Computed values

WMoS2Te2 (space group P-6m2) was studied in r²SCAN+rVV10, where its bulk modulus equals 50 GPa. Sr2InSbN4 (space group C2/m) was studied in PET-MAD-S 1.6+D3(BJ) (machine-learned potential), where its bulk modulus equals 138 GPa. In experiments on InN (Fm-3m), the bulk modulus is 170 GPa. Within GFN1-xTB (tight binding), B1 indium(III) nitride is found to have a bulk modulus of 122 GPa. As measured, Co (Fm-3m) has a bulk modulus of 182 GPa (300 K). Within GGA-PBE, Co (space group Fm-3m) is found to have a bulk modulus of 218 GPa. Measurements on NbN (hexagonal epsilon-NbN, P63/mmc) find a bulk modulus of 373.3 GPa (ceramic, 300 K, ultrasonic interferometry). Within PET-MAD-S 1.6 (machine-learned potential), WC-type NbN (space group P-6m2) is found to have a bulk modulus of 252 GPa. ScInN2 (space group P4/mmm) was studied in LDA, where its bulk modulus equals 209 GPa. AsTe (space group Fm-3m) was studied in GGA-PBE, where its bulk modulus equals 64 GPa. marcasite-type RuAs2 (space group Pnnm) was studied in r²SCAN, where its bulk modulus equals 163 GPa. Sn6S5Se (space group P-3m1) was studied in LDA, where its bulk modulus equals 64 GPa. SrAg4CaO4 (space group C2) was studied in MACE-MPA-0 (machine-learned potential), where its bulk modulus equals 34 GPa. Mg2HgS2Se (space group P3m1) was studied in GGA-PBEsol, where its bulk modulus equals 54 GPa. Ru2FeSn (space group Fm-3m) was studied in GGA-PBEsol, where its bulk modulus equals 225 GPa. HfVNi6 (space group P-6m2) was studied in MACE-MPA-0 (machine-learned potential), where its bulk modulus equals 191 GPa. YSc2InN4 (space group Pmm2) was studied in PET-OMAD-S (machine-learned potential), where its bulk modulus equals 180 GPa. Within PET-MAD-S 1.6+D3(BJ) (machine-learned potential), ZrSn4S8Se2 (space group P3m1) is found to have a bulk modulus of 39 GPa. TaNbHfN3 (space group Amm2) was studied in SevenNet-0 (machine-learned potential), where its bulk modulus equals 292 GPa.